Computed values

At the DFT (r2SCAN) level, Y2HfN3 (No. 139) shows a resistivity times mean free path, ρλ (along c) of 16.75 10⁻¹⁶ Ω m².

At the DFT-PBEsol level, Mg2HfPt3 (No. 123) shows a resistivity times mean free path, ρλ (along c) of 35.84 10⁻¹⁶ Ω m².

At the WC level, magnesium selenide (No. 160) shows a calculated smallest direct gap of 2.555 eV. In experiments on MgSe (zinc blende, F-43m), the band gap is 4.05 eV (300 K).

At the SCAN+rVV10 level, MoVSe2Te2 (No. 156) shows a volume of 23 Å³/atom.

According to SCAN+rVV10, Hf2ZrS2Se2Te2 (No. 12) has a density of states within about 0.4 eV of the Fermi level of 0.163 states/eV per atom and an energy of mixing from Hf3S2Se2Te2 and Zr3S2Se2Te2 in the C2/m structure of -8.098 meV/atom.

According to rVV10, Cu2SiS3 (No. 36) has a calculated smallest direct gap of 1.494 eV. Experimentally, Cu2SiS3 (Cc) has a band gap of 2.56 eV (powder).

At the DFT-PBEsol level, LiMg2AlTe4 (No. 121) (at 1.5 GPa) shows a calculated band gap of 2.4 eV.

According to vdW-DF-cx, MnRuP4 (No. 10) has a density of states within about 0.2 eV of the Fermi level of 0.434 states/eV per atom, a spin polarisation near the Fermi level of -64.91 % and a largest spin moment on one atom of 0.940 μB.

According to MACE-MPA-0 (machine-learned potential), Ag2TiSe3 (No. 44) has a lowest optical phonon at the zone centre (negative if imaginary) of 37.67 cm⁻¹.

At the DFT (r2SCAN) level, PbCdSe2 (No. 115) shows a formation energy of -0.6 eV/atom.

At the DFT-PBEsol level, NaMnSb (No. 129) shows a largest spin moment on one atom of 3.896 μB. Experiment gives it an ordered moment of 4.08 μB (PbFCl type, for Mn, extrapolated to 0 K).

According to PBEsol+DMFT, TiCoAl2 (No. 65) has a calculated band gap of 0.0 eV.